Calculated properties

- WMoTe4 in P-6m2: rev-vdW-DF2 polycrystalline shear modulus in the Voigt-Reuss-Hill approximation 32.11 GPa, Young's modulus (Voigt–Reuss–Hill average) 76.09 GPa, C11 129.8 GPa, C12 28.41 GPa, C13 11.86 GPa
- zinc-blende InAs in F-43m: GFN1-xTB (tight binding) polycrystalline shear modulus in the Voigt-Reuss-Hill approximation 13.84 GPa, Young's modulus (Voigt–Reuss–Hill average) 38.15 GPa, energy difference ΔE with respect to the wurtzite phase 3.03 meV per atom; vs measured: shear modulus 28 GPa, Young's modulus 74 GPa
- Sr2TiPbO6 in Fm-3m: SevenNet-0 (machine-learned potential) polycrystalline shear modulus in the Voigt-Reuss-Hill approximation 63.25 GPa, Young's modulus (Voigt–Reuss–Hill average) 162.7 GPa, C11 231.2 GPa, C12 74.90 GPa, C44 54.88 GPa
- wurtzite GaSb: MACE-MPA-0 (machine-learned potential) polycrystalline shear modulus in the Voigt-Reuss-Hill approximation 26.51 GPa, Young's modulus (Voigt–Reuss–Hill average) 67.51 GPa, C11 86.04 GPa, C12 35.66 GPa, C13 24.97 GPa, C33 103.7 GPa; vs measured: GaSb (F-43m): shear modulus 34.2 GPa (isotropic average of measured elastic constants); GaSb (zincblende, F-43m): Young's modulus 88 GPa (isotropic polycrystal average)
- PtCuAl in Imma: EAM (force field) (remark: doubtful: it relaxed to a cell whose proportions differ from the given one's by over 8%) polycrystalline shear modulus in the Voigt-Reuss-Hill approximation 38.24 GPa, Young's modulus (Voigt–Reuss–Hill average) 104.2 GPa, ν (Hill average) 0.362, longitudinal sound speed in the polycrystalline material 4.015 km s⁻¹, vt (polycrystal) 1.867 km s⁻¹, Debye temperature (elastic) 257.2 K
- Ge7Sn in P3m1: MACE-MPA-0 (machine-learned potential) polycrystalline shear modulus in the Voigt-Reuss-Hill approximation 34.89 GPa, Young's modulus (Voigt–Reuss–Hill average) 89.22 GPa, C11 114.7 GPa, C12 45.84 GPa, C13 37.07 GPa, C33 135.7 GPa
- HfNbCSi in R3m: PET-OMAD-S (machine-learned potential) polycrystalline shear modulus in the Voigt-Reuss-Hill approximation 57.18 GPa, Young's modulus (Voigt–Reuss–Hill average) 154.1 GPa, C11 257.4 GPa, C12 111.7 GPa, C13 127.3 GPa, C33 269.9 GPa
- TiWN2 in Pmm2: PET-MAD-S 1.6 (machine-learned potential) polycrystalline shear modulus in the Voigt-Reuss-Hill approximation 218.7 GPa, Young's modulus (Voigt–Reuss–Hill average) 522.4 GPa, ν (Hill average) 0.194, longitudinal sound speed in the polycrystalline material 7.261 km s⁻¹, vt (polycrystal) 4.473 km s⁻¹, Debye temperature (elastic) 685.2 K
- CsSnClBr2 in P4/mmm: MACE-MPA-0+D3(BJ) (machine-learned potential) polycrystalline shear modulus in the Voigt-Reuss-Hill approximation 10.73 GPa, Young's modulus (Voigt–Reuss–Hill average) 27.49 GPa, C11 48.07 GPa, C12 5.82 GPa, C13 7.91 GPa, C33 49.09 GPa
- cubic CsPbI3: PBE polycrystalline shear modulus in the Voigt-Reuss-Hill approximation 6.58 GPa, Young's modulus (Voigt–Reuss–Hill average) 17.20 GPa, C11 35.02 GPa, C12 4.71 GPa, C44 3.47 GPa
- ZrMoCS in P-6m2: MACE-MPA-0 (machine-learned potential) polycrystalline shear modulus in the Voigt-Reuss-Hill approximation 66.00 GPa, Young's modulus (Voigt–Reuss–Hill average) 174.9 GPa, C11 268.3 GPa, C12 123.6 GPa, C13 125.3 GPa, C33 219.8 GPa
- Fe3TeO6 in R3: PET-OMat-S (machine-learned potential) polycrystalline shear modulus in the Voigt-Reuss-Hill approximation 49.87 GPa, Young's modulus (Voigt–Reuss–Hill average) 131.3 GPa, C11 214.6 GPa, C12 109.9 GPa, C13 72.40 GPa, C33 159.2 GPa
- InTe in I4/mcm: LDA polycrystalline shear modulus in the Voigt-Reuss-Hill approximation 17.51 GPa, Young's modulus (Voigt–Reuss–Hill average) 43.96 GPa, C11 45.26 GPa, C12 13.59 GPa, C13 23.74 GPa, C33 68.05 GPa
- Ba2TiTe4 in I4/mmm: MACE-MPA-0 (machine-learned potential) polycrystalline shear modulus in the Voigt-Reuss-Hill approximation 15.50 GPa, Young's modulus (Voigt–Reuss–Hill average) 40.69 GPa, C11 60.14 GPa, C12 18.59 GPa, C13 24.83 GPa, C33 71.47 GPa
- Lu2AsBi in R-3m: MACE-MPA-0 (machine-learned potential) polycrystalline shear modulus in the Voigt-Reuss-Hill approximation 36.63 GPa, Young's modulus (Voigt–Reuss–Hill average) 92.60 GPa, C11 104.2 GPa, C12 35.61 GPa, C13 50.88 GPa, C33 107.8 GPa
- Ba2InAsO6 in P4/mmm: PET-OMat-S (machine-learned potential) polycrystalline shear modulus in the Voigt-Reuss-Hill approximation 67.82 GPa, Young's modulus (Voigt–Reuss–Hill average) 168.9 GPa, C11 213.8 GPa, C12 79.33 GPa, C13 60.62 GPa, C33 175.2 GPa
- BiSb3Se2Te4 in R3m: PET-OMat-S+D3(BJ) (machine-learned potential) polycrystalline shear modulus in the Voigt-Reuss-Hill approximation 19.13 GPa, Young's modulus (Voigt–Reuss–Hill average) 48.32 GPa, ν (Hill average) 0.263
- HfNbN2 in P4/mmm, on the lattice of HfZrN2: PET-OMat-S (machine-learned potential) polycrystalline shear modulus in the Voigt-Reuss-Hill approximation 101.2 GPa, Young's modulus (Voigt–Reuss–Hill average) 263.6 GPa, C11 358.8 GPa, C12 200.0 GPa, C13 112.0 GPa, C33 439.4 GPa
- CdZnSSe in P3m1: Stillinger-Weber (force field) polycrystalline shear modulus in the Voigt-Reuss-Hill approximation 35.09 GPa, Young's modulus (Voigt–Reuss–Hill average) 89.99 GPa, C11 115.8 GPa, C12 48.40 GPa, C13 41.56 GPa, C33 125.1 GPa
- Co3Fe in Pm-3m: MACE-MPA-0 (machine-learned potential) polycrystalline shear modulus in the Voigt-Reuss-Hill approximation 47.11 GPa, Young's modulus (Voigt–Reuss–Hill average) 127.7 GPa, C11 164.2 GPa, C12 137.6 GPa, C44 101.8 GPa, ν (Hill average) 0.355
- TaNbW2S8 in Cmmm: PET-OMAD-S (machine-learned potential) polycrystalline shear modulus in the Voigt-Reuss-Hill approximation 44.26 GPa, Young's modulus (Voigt–Reuss–Hill average) 119.2 GPa
- Rb2TiF6 in P-3m1: PBE polycrystalline shear modulus in the Voigt-Reuss-Hill approximation 8.97 GPa, Young's modulus (Voigt–Reuss–Hill average) 23.59 GPa, C11 43.00 GPa, C12 16.51 GPa, C13 11.34 GPa
- AuYTe2 in P3m1: PET-OMat-S (machine-learned potential) (remark: doubtful: it relaxed to a cell whose proportions differ from the given one's by over 8%) polycrystalline shear modulus in the Voigt-Reuss-Hill approximation 6.30 GPa, Young's modulus (Voigt–Reuss–Hill average) 16.82 GPa, C11 45.35 GPa, C12 25.19 GPa, C13 7.14 GPa, C33 15.22 GPa
- CrMnPSb in P3m1: PET-OMat-S (machine-learned potential) polycrystalline shear modulus in the Voigt-Reuss-Hill approximation 38.62 GPa, Young's modulus (Voigt–Reuss–Hill average) 94.18 GPa, C11 76.61 GPa, C12 28.12 GPa, C13 55.98 GPa, C33 104.8 GPa
- KPbCl3 in Pm-3m: SevenNet-l3i5 (machine-learned potential) polycrystalline shear modulus in the Voigt-Reuss-Hill approximation 8.48 GPa, Young's modulus (Voigt–Reuss–Hill average) 22.40 GPa, C11 48.74 GPa, C12 7.02 GPa, C44 4.16 GPa, ν (Hill average) 0.322
- WSe3 in P6/mmm: PET-OMAD-S (machine-learned potential) polycrystalline shear modulus in the Voigt-Reuss-Hill approximation 27.47 GPa, Young's modulus (Voigt–Reuss–Hill average) 71.96 GPa, C11 124.4 GPa, C12 34.36 GPa, C13 20.96 GPa, C33 168.7 GPa
- Si3CSn2 in P3m1: PET-OMat-S (machine-learned potential) polycrystalline shear modulus in the Voigt-Reuss-Hill approximation 40.73 GPa, Young's modulus (Voigt–Reuss–Hill average) 103.2 GPa, C11 126.9 GPa, C12 43.28 GPa, C13 41.63 GPa, C33 160.0 GPa
- In3P2Sb in I-4m2: PBEsol (remark: doubtful) polycrystalline shear modulus in the Voigt-Reuss-Hill approximation 24.79 GPa, Young's modulus (Voigt–Reuss–Hill average) 64.89 GPa, C11 93.01 GPa, C12 32.72 GPa, C13 44.58 GPa, C33 79.11 GPa
- MgCd2Zn3O6 in Cm: MACE-MPA-0 (machine-learned potential) polycrystalline shear modulus in the Voigt-Reuss-Hill approximation 30.05 GPa, Young's modulus (Voigt–Reuss–Hill average) 82.32 GPa, ν (Hill average) 0.370, longitudinal sound speed in the polycrystalline material 5.172 km s⁻¹, vt (polycrystal) 2.352 km s⁻¹, Debye temperature (elastic) 329.2 K
- S in Pm-3m: PET-OMat-S (machine-learned potential) polycrystalline shear modulus in the Voigt-Reuss-Hill approximation 23.62 GPa, Young's modulus (Voigt–Reuss–Hill average) 65.17 GPa, C11 136.4 GPa, C12 67.18 GPa, C44 18.21 GPa, ν (Hill average) 0.380; vs measured: S (Fddd): Young's modulus 19.4 GPa; S (amorphous, glassy): Poisson's ratio 0.379 (273 K); S (orthorhombic, Fddd): shear modulus 5.3 GPa (single crystal, 298 K, isotropic average)
- ZrSSe in P3m1: optB88-vdW polycrystalline shear modulus in the Voigt-Reuss-Hill approximation 24.34 GPa, Young's modulus (Voigt–Reuss–Hill average) 59.92 GPa, C11 124.5 GPa, C12 26.74 GPa, C13 10.83 GPa
- cubic SrTiO3 in Pm-3m: PBE polycrystalline shear modulus in the Voigt-Reuss-Hill approximation 118.3 GPa, Young's modulus (Voigt–Reuss–Hill average) 291.3 GPa, C11 334.7 GPa, C12 103.1 GPa, C44 120.1 GPa; vs measured: shear modulus 116.8 GPa, Young's modulus 267 GPa, C11 311.6 GPa (cubic perovskite, single crystal, 295 K, resonant ultrasound spectroscopy), C12 103 GPa (cubic perovskite, 298 K), C44 121.5 GPa (single crystal, 300 K)